With PBE, we obtain for N1 Nb1 (space group Fm-3m, no. 225) (at a pressure of 4 GPa) (remark: without LO-TO splitting) a highest zone-center phonon of 392 cm⁻¹.
Calculations on Cr1 N2 W1 (space group P-6m2, no. 187) with PBEsol yield a volume of 9 Å³ per atom.
Calculations on an isolated sheet of Ga1 In1 S2 (biaxial in-plane strain ε = -1%) with r2SCAN (remark: doubtful) yield a hole mass (harmonic mean over directions) of 2.688 m_e.
With GW (G₀W₀@PBE), we obtain for TiFeTe (space group F-43m) a calculated band gap of 1.2 eV.
Calculations on half-Heusler MgCuSn with PBE yield a formation energy of -0.2 eV per atom.
With rev-vdW-DF2, we obtain for N2 Nb1 Ti1 (space group I4$_{1}$/amd, no. 141) a density of states within about 0.2 eV of the Fermi level of 0.459 states/eV per atom and an energy relative to the Pmm2 structure of -113.8 meV/atom.
Calculations on an isolated sheet of Bi2 Sc2 Se1 Te5 with PBEsol yield a mean distance to the nearest neighbour of 2.908 Å, a height between the outermost atoms of 7.195 Å, a lattice constant a of 4.170 Å, a lattice constant b of 7.206 Å and a mean distance from the Sc site to its 6 nearest neighbours of 2.887 Å.
With PBEsol, we obtain for Co1 Cs2 F6 Na1 (space group Fm-3m, no. 225) (-1.5% strain along [111], no Poisson relaxation) a magnetic moment of 0.4 μB per atom.
With PBE0@PBE, we obtain for Al1 B1 N2 (space group Pmmn, no. 59) (at a pressure of 4 GPa) a calculated band gap of 5.3 eV.
With MACE-MPA-0 (machine-learned potential), we obtain for La2 O6 Sn1 Zn1 (space group P4/mmm, no. 123) a volume of 13 Å³ per atom.
Calculations on Ge1 Si13 (space group R3, no. 146) with HSE03 yield a calculated band gap of 1.0 eV.
Calculations on Al1 Ga1 Sb2 (space group P-4m2, no. 115) (uniaxial strain ∥ [110]: +3%) with PBE yield a lattice constant a of 4.449 Å, a lattice constant c of 6.155 Å, a density of 4.640 g/cm³, a mean distance to the nearest neighbour of 2.704 Å, a shortest distance from Ga to its first shell of neighbours of 2.706 Å and a longest distance from Ga to its first shell of neighbours of 2.706 Å.
With vdW-DF-C09, we obtain for Co2PtNiSi4 (space group Pm) (+2% biaxial strain in the (010) plane, other dimensions held) a density of states within about 0.2 eV of the Fermi level of 0.351 states/eV per atom, an energy relative to the unstrained cell of 13.14 meV/atom and a mean in-plane stress, positive in tension of 7.768 GPa.
With LDA, we obtain for Fe2 Ni9 Pt1 (space group P4/mmm, no. 123) (uniaxial strain ∥ [100]: +2%) a density of states within about 0.4 eV of the Fermi level of 1.142 states/eV per atom, a spin polarisation near the Fermi level of -50.87 % and a largest spin moment on one atom of 2.781 μB.
With PET-OMAD-S (machine-learned potential), we obtain for antifluorite Rb$_{2}$Se (at a pressure of 4 GPa) a volume of 35 Å³ per atom. In the lab, Rb2Se (Fm-3m) at ambient pressure shows a volume of 42.97 Å³/atom (diffraction).
With LDA (VWN), we obtain for WCrP2I2 (space group P-6m2) a calculated band gap of 0.0 eV.
With PBEsol, we obtain for O8 Si2 Ti1 Zr1 (space group Pmm2, no. 25) a calculated smallest direct gap of 3.147 eV.
With PBE, we obtain for Ga1 N1 (space group P-6m2, no. 187) a formation energy of 0.5 eV per atom. In the lab, Ga1 N1 (P63mc) shows a formation enthalpy of -100 kJ/mol, or -0.54 eV/atom.
With GW (G₀W₀@PBE), we obtain for Br1 Tl1 (space group F-43m, no. 216) a calculated smallest direct gap of 4.920 eV. Experimentally, Br1 Tl1 (CsCl structure, Pm-3m) has a smallest direct gap of 3.02 eV (4.2 K, X6+ to X6-).
With PET-OMat-S (machine-learned potential), we obtain for GeTiO4 (space group F-43m) (-4.5% biaxial strain in the (001) plane, other dimensions held) an energy relative to the unstrained cell of 65.34 meV/atom and a mean in-plane stress, positive in tension of -10.97 GPa.
Calculations on an isolated sheet of Ga1 In1 Se2 with PBE yield a calculated band gap of 1.4 eV.
Calculations on Ba1 Mg2 P2 (space group P-3m1, no. 164) with MACE-MPA-0 (machine-learned potential) yield a shear modulus (Hill average) of 39.10 GPa, a Young's modulus (Hill average) of 96.15 GPa, an elastic constant C11 of 108.3 GPa, an elastic constant C12 of 36.21 GPa, an elastic constant C13 of 34.94 GPa and an elastic constant C33 of 104.4 GPa.
Calculations on Al1 In1 N2 (space group Cm, no. 8) with HSE06+D3(BJ) yield a calculated smallest direct gap of 2.520 eV. Experimentally, Al0.5In0.5N (alloy, wurtzite, P63mc) has an optical gap of 2.56 eV (film, sputtered on sapphire, degenerate n-type 10^20-10^21 cm-3, Burstein-Moss shifted).
With GFN1-xTB (tight binding), we obtain for Al3 As1 P2 (space group I-4m2, no. 119) a volume of 21 Å³ per atom.
Calculations on Cd1 Co1 O2 (space group P-4m2, no. 115) with MACE-MPA-0 (machine-learned potential) yield a volume of 14 Å³ per atom.
Calculations on Ge2 O8 Si1 Sn1 (space group Cmm2, no. 35) with SevenNet-0+D3(BJ) (machine-learned potential) yield a volume of 10 Å³ per atom.
Calculations on C2 Ge1 Pb3 (space group P3m1, no. 156) with PBE yield a volume of 24 Å³ per atom.
With PBE, we obtain for a sheet of ZrAsBr (+2% biaxial strain in its plane) a lowest optical phonon at the zone centre (negative if imaginary) of 78.98 cm⁻¹.
With LDA (VWN), we obtain for B1 Ga1 N2 (space group R3m, no. 160) (at a pressure of 20 GPa) a calculated smallest direct gap of 3.707 eV.
Calculations on Mo1 O12 W3 (space group Pmm2, no. 25) with PET-OMAD-S (machine-learned potential) (remark: without LO-TO splitting) yield a highest zone-center phonon of 1012 cm⁻¹.
With rVV10, we obtain for Mo1 S2 Te2 W1 (space group P-6m2, no. 187) (-4.5% strain along [1-100], no Poisson relaxation) an energy relative to the unstrained cell of 26.25 meV/atom and a uniaxial stress, positive in tension of -8.611 GPa.
Calculations on F1 Ni2 P1 (space group R-3m, no. 166) with CHGNet 0.3.0 (machine-learned potential) yield a volume of 11 Å³ per atom.